Calculated properties

At the DFT (LDA) level, AlBAs₂ (R3m) shows a volume per atom of 18 Å^3/atom.
According to DFT-r2SCAN, Na₂AgPO₄ (I-42m) has a volume per atom of 14 Å^3/atom.
At the DFT-HSE06 level, RuPd₅ (P-62m) (+3% axial strain in the [11-20] direction) shows a volume per atom of 15 Å^3/atom.
At the DFT-PBEsol level, BaMgB₂O₅ (C2) (-1% (100) biaxial strain) shows a volume per atom of 13 Å^3/atom.
According to HISS, Ti2ZnN (C2/m) has a volume per atom of 13 Å^3/atom.
According to DFT-PBEsol, AlB₂N₃ (Imm2) (+2% (010) biaxial strain) has a volume per atom of 7 Å^3/atom.
According to MACE-MPA-0 (machine-learned potential), Mo6IrCu (Pm-3) has a volume per atom of 15 Å^3/atom.
According to DFT-HSE06, gamma'-MoC (P63/mmc) (at 4 GPa) has a volume per atom of 10 Å^3/atom.
According to DFT (LDA), SnGe₄Si (Imm2) (at 4.5 gigapascals) has a volume per atom of 22 Å^3/atom.
At the MACE-MPA-0+D3(BJ) (machine-learned potential) level, BaSrO₄ (Cmmm) shows a volume per atom of 16 Å^3/atom.
According to r2SCAN+D3(BJ), CdI2-type SiS2 (P-3m1) has a volume per atom of 18 Å^3/atom. In the lab, SiS2 (I-42d) shows a volume of 21.34 Å³/atom (diffraction).
At the PET-OMat-S (machine-learned potential) level, AgHg2InSe3S (Cm) shows a volume per atom of 29 Å^3/atom.
At the MACE-MPA-0+D3(BJ) (machine-learned potential) level, Y3AlGeO8 (Cm) shows a volume per atom of 13 Å^3/atom.
At the DFT-PBEsol level, ZnGa (R-3m) shows a volume per atom of 16 Å^3/atom.
According to DFT (LDA), wurtzite ZnS (P6₃mc) has a volume per atom of 19 Å^3/atom. As measured, it has a volume of 19.81 Å³/atom (diffraction).
According to DFT-PBEsol, GaP (I4mm) has a volume per atom of 18 Å^3/atom. Experimentally, GaP (F-43m) has a volume of 20.24 Å³/atom (diffraction).